r2SCAN meta-GGA gives Cs1 In1 Nb1 Te4 Tl1 in #23 a crystallographic density D_x of 5.471 g/cm3, a mean nearest-neighbour distance of 2.962 Å, an a-axis lattice constant of 8.251 Å, a b lattice parameter of 8.405 Å, a lattice parameter c of 9.238 Å and an average distance d_avg from Tl to the 4 nearest atoms of 3.453 Å. r2SCAN50 gives Ag1 Na1 Rb2 Se4 Ti1 in #21 a calculated direct band gap of 4.864 eV. DFT-LDA predicts that AlB2-type HfB₂ has a near-Fermi-level density of states (DOS, window half-width ≈ 0.2 eV) of 0.096 states/eV per atom. SG4 gives MoPt2-type VPt₂ (remark: without LO-TO splitting) a highest phonon wavenumber at q = 0 (without LO–TO splitting) of 238 cm⁻¹. r2SCAN meta-GGA predicts that H4 La2 S1 in #166 has an ε(0) of 14.2. HSE03 gives C2 In1 Pd1 Ti4 in #187 a calculated VBM–CBM gap of 0.00 eV. DFT (PBEsol) predicts that C1 Ga2 Hf4 N1 in #164 has a calculated VBM–CBM gap of 0.00 eV. Stillinger-Weber (force field) predicts that HgZn4S5 in I-4 has a Voigt–Reuss–Hill shear modulus of 24.57 GPa, an isotropic Young's modulus in the Voigt–Reuss–Hill (VRH) scheme of 67.06 GPa, a C11 of 112.1 GPa, a C12 of 65.69 GPa, a C13 of 69.33 GPa and a C33 of 110.6 GPa. DFT (PBEsol) predicts that Co6 Mn1 Si4 V1 in #12 (lattice fixed to that of MnVCo₆Ga₄) has a mean nearest-neighbour distance of 2.417 Å and an average nearest-neighbor distance at the 14-coordinate Si site of 2.617 Å. DFT (PBEsol) gives spinel CdIn₂O₄ in #227 (+1% strain along [001], no Poisson relaxation) (remark: without LO-TO splitting) a highest phonon wavenumber at q = 0 (without LO–TO splitting) of 572 cm⁻¹. rMS-RPBEl gives Al1 Ti3 in #69 a volume per atom of 16.8 A^3/atom. Experimentally, Al1 Ti3 (P63/mmc) has a volume of 16.72 Å³/atom (300 K, diffraction). PET-MAD-S 1.6 (machine-learned potential) gives Al1 Ga1 In2 Se4 in #121 a frequency of the lowest Γ-point optical mode (negative values denote imaginary frequencies) of -37.60 cm⁻¹. PET-OMAD-S (machine-learned potential) gives Ir3Pb2Al in P4/mmm a frequency of the lowest Γ-point optical mode (negative values denote imaginary frequencies) of 25.69 cm⁻¹. PET-OMAD-S (machine-learned potential) gives Al1 As1 Ga1 Sb1 in #25 ((001)-plane biaxial strain: -1%) a volume per atom of 25.5 A^3/atom. r2SCAN+D3(BJ) gives Ti2Mo2S5Te3 in P3m1 an a-axis lattice constant of 3.371 Å, a lattice parameter c of 25.85 Å, a crystallographic density D_x of 5.421 g/cm3, a mean nearest-neighbour distance of 2.499 Å, a shortest Mo nearest-neighbour distance of 2.428 Å and a first-shell Mo bond distance (max.) of 2.711 Å. DFT (PBEsol) gives Cu1 O1 in #131 (under uniaxial strain of -2.4% in the [100] direction) a near-Fermi-level density of states (DOS, window half-width ≈ 0.2 eV) of 0.561 states/eV per atom, a mean magnitude of the group velocity on the Fermi surface of 2.954 10⁵ m/s, a strain energy per atom of 3.394 meV atom⁻¹ and an axial stress under uniaxial loading (tensile positive) of -3.920 GPa.